Computed values

SCAN predicts that Hf2CSe [P63/mmc] has a formation energy of -1.30 eV/atom. r2SCAN gives Al2GeSe [I-42d] (at 4 GPa) an elastic constant C33 of 116.8 GPa, an elastic constant C44 of 48.29 GPa, a Poisson's ratio (Hill average) of 0.300, a longitudinal speed of sound in a polycrystal of 5.814 km/s, a transverse speed of sound in a polycrystal of 3.105 km/s and an elastic Debye temperature of 366.6 K. PBEsol predicts that VNiSi [Pnma] (biaxial ε∥ = -2%, (010) plane) has a density of states within about 0.4 eV of the Fermi level of 0.830 states/eV per atom, an energy relative to the unstrained cell of 6.840 meV/atom and a mean in-plane stress, positive in tension of -4.922 GPa. PET-OMat-S (machine-learned potential) predicts that LaLuO3 [P3m1] (biaxial ε∥ = -0.8%, (11-20) plane) has an energy relative to the unstrained cell of 0.822 meV/atom and a mean in-plane stress, positive in tension of -1.109 GPa. MACE-MPA-0 (machine-learned potential) predicts that Cs2HfO3 [Cmcm] has a formation energy of -2.63 eV/atom. PBEsol+D3 predicts that Ga2S3 [I4_1md] (uniaxial [001] strain of +1%) has a hole mass (harmonic mean over directions) of 0.691 m_e. PET-OMat-S (machine-learned potential) gives Pb2Zn4SSe5 [P3m1] a formation energy of -0.57 eV/atom. PBEsol gives NaMnO2 [P-1] an elastic Debye temperature of 566.5 K. LDA gives Ba4Pd [Pm-3m] a Poisson's ratio (Hill average) of 0.323, a longitudinal speed of sound in a polycrystal of 2.505 km/s, a transverse speed of sound in a polycrystal of 1.282 km/s and an elastic Debye temperature of 121.0 K. r2SCAN predicts that an atomically thin sheet of WReSeS3 (uniaxial ε = +1% along the shortest lattice translation) has a transverse strain in the plane of -0.232 %. GFN1-xTB (tight binding) gives In5AlP4As2 [P3m1] (+3% biaxial strain in the (11-20) plane, other dimensions held) an energy relative to the unstrained cell of 19.49 meV/atom and a mean in-plane stress, positive in tension of 3.772 GPa. HSE06 gives Na2Li2HfS2O2 [C2/m] a theoretical smallest direct gap of 2.983 eV. LDA gives O1-NiO2 (shear strain of +1.12% between the [11-20] and [1-100] directions) an energy relative to the unstrained cell of 0.513 meV/atom and a shear stress of 1.607 GPa. TASK predicts that wurtz-stannite AgCd2GaS4 has a theoretical band gap of 2.50 eV. Experiment gives it a band gap of 2.28 eV (single crystal, 297 K, optical absorption edge). SevenNet-0 (machine-learned potential) gives Rh2Ni12CuAg [Cmmm] a shear modulus (Hill average) of 60.23 GPa, a Young's modulus (Hill average) of 164.1 GPa, a Poisson's ratio (Hill average) of 0.362, a longitudinal speed of sound in a polycrystal of 5.409 km/s, a transverse speed of sound in a polycrystal of 2.515 km/s and an elastic Debye temperature of 370.5 K. AM05 gives In3GaAl2P6 [C222] a hole mass (harmonic mean over directions) of 0.232 m_e.